Calculated properties

Compound; Space group; System; Theory; Result; observed
Ni2GeO4; Fd-3m; Se substituting for Ge, 1 in 8; PBEsol+DMFT; "largest lasting moment of a d shell in the paramagnet 1.874 μB; largest instantaneous moment of a d shell 1.908 μB"; -
HfFeGe(1 0 0) surface; #129; 9.6 Å thick film; DFT (PBEsol); work function 4.3 eV; -
W5Mo3; #25; neutral W-site vacancy (site 1 of 5), cell size N_atoms = 32; r2SCAN+SOC; density of states within about 0.4 eV of the Fermi level 0.488 states/eV per atom; -
Au; #166; -; hybrid DFT (HSE06); theoretical band gap 0.0 eV; Au (Fm-3m): band gap = 0 eV (a metal, no gap)
ZrTiCSe; P63mc; Si substituting for C, 1 in 8; DFT (r2SCAN); substitution energy 1.9 eV; -
fergusonite GdTaO4; #15; -; HSEsol; net magnetic moment 1.2 μB/atom; saturation moment per atom = 1.147 μB (powder, saturating magnetisation at 2 K and 9 T)
MnNi3; P63/mmc; -; r2SCAN+rVV10; theoretical band gap 0.0 eV; MnNi3 (ordered fcc, Pm-3m): band gap = 0 eV (metallic, no gap)
In4NP3; -; (11-20) film, about 10 Å thick, with Sb for the outermost P; DFT (LDA); electron affinity 4.5 eV; -